Ge3 Si2 Sn1 (I4̄m2) | optB86b-vdW | calculated Eg^dir 0.199 eV
Sc6In2CN (Fm-3m) | GGA-PBE | density of states within about 0.4 eV of the Fermi energy 0.346 states/eV per atom | Hill shear modulus 82.27 GPa | Young's modulus (Voigt–Reuss–Hill average) 194.5 GPa | highest Gamma-point phonon wavenumber of the calculated cell 505.9 cm-1 | mixing enthalpy with respect to Pm3̄m Sc₃InN and Pm3̄m Sc₃InC -8.939 meV atom⁻¹
ordered WS₁.₅Se₀.₅ (Pmn2₁) | vdW-DF | calculated widest DOS gap near the Fermi level EF 0.956 eV | calculated HOMO-LUMO gap 0.956 eV
Hf3 S5 Se1, atomically thin sheet | HSE06@PBE | calculated band gap 2.0 eV
Si3C2Ge (C2), (100) surface, 15.2 Å film | PW91 | ionisation energy 4.8 eV
BaBrI, sheet | HSEsol | calculated widest DOS gap near the Fermi level EF 5.523 eV | calculated HOMO-LUMO gap 5.523 eV
B1 MgO, (001) surface, d_slab = 8.5 Å | GGA-PBE | avg. NN distance rNN 2.115 Å | film thickness measured between the outermost atomic centers 6.429 Å | minimum interatomic distance 2.105 Å
Mg1 O3 S2 Zn4 (Cm) | GGA-PBEsol | formation energy from the elements -1.4 eV/atom
Be3 Cd1 S3 Se1 (P3m1), S-site Sb (Sb_S) (site 1 of 3), 1/12 substitution | GGA-PBEsol | substitution energy 3.1 eV
ZrO2 (Pca21), (100) surface, 8.0 Å film | RPBE (remark: doubtful: it includes the strain energy of another functional's geometry) | surface energy σ 0.9 J m-2 [measured: ZrO2 (monoclinic, P21/c): mean surface energy = 2.9 J/m² (surface enthalpy, hydrated surface, averaged over facets, calorimetry on nanoparticles)]
B1 SrSe | HSE06 hybrid DFT | calculated band gap 3.0 eV [measured: band gap = 3.81 eV (NaCl structure, 2 K, indirect, X-Gamma)]
Mg1 Na2 Pb1 (P6₃/mmc), (101̄0) surface, d_slab = 17.8 Å | TPSS | WF 3.3 eV
MoSeTe (Pmma), sheet, 2 layers | DFT-LDA | calculated Eg^dir 0.986 eV
B1 Ca3 N3 (P4/mmm), (110) surface, d_slab = 7.5 Å | HSE06@PBE | electron affinity 1.8 eV
ordered AlP₀.₇₅Sb₀.₂₅ (R3m), (112̄0) surface, d_slab = 8.0 Å | r2SCAN meta-GGA (remark: doubtful: it includes the strain energy of another functional's geometry) | surface energy σ 0.8 J m-2
Ga1 Se1 (P6̄m2) | GLLB-SC | electron band mass 0.13 m_e [measured: Ga1 Se1 (hexagonal, P63/mmc): electron mass = 0.5 m_e (in the basal plane)]
Al1 As2 Sc1 (R3̄m), (112̄0) surface, d_slab = 7.6 Å | optB86b-vdW | ionisation energy 4.5 eV
Fe2 Mn1 Ni9 (P4/mmm) | GGA-PBEsol | density of states within about 0.4 eV of the Fermi energy 0.851 states/eV per atom | spin polarization near EF -34.04 % | maximum atom-resolved spin moment 3.214 μ_B
Co4Pd3 (C2/m), (100) surface, 5.2 Å film | GGA-PBEsol | WF 4.8 eV
thenardite (Na₂SO₄), O-site F (F_O), 1/16 substitution | PW91 | total spin moment ms of the cell 1 μ_B | maximum atom-resolved spin moment 0.259 μ_B
ordered MoS₀.₂₅Se₁.₇₅ (Cm), atomically thin sheet, 2-layer-thick film | r²SCAN+D3(BJ) (remark: doubtful) | electron affinity 4.0 eV
wurtzite AlN (P6₃mc), (112̄0) surface, d_slab = 7.8 Å | GGA-PBEsol (remark: doubtful: it includes the strain energy of another functional's geometry) | surface energy σ 2.4 J m-2
Ge2SbInS5 (P3m1), sheet, 2 layers | r²SCAN+SOC (remark: doubtful) | ionisation energy 5.0 eV
ZrNCl (R-3m), neutral N vacancy, 24-atom cell | DFT-LDA | calculated widest DOS gap near the Fermi level EF 0.975 eV | calculated HOMO-LUMO gap 0.000 eV [measured: undoped ZrNCl (R-3m): band gap = 3.0 eV]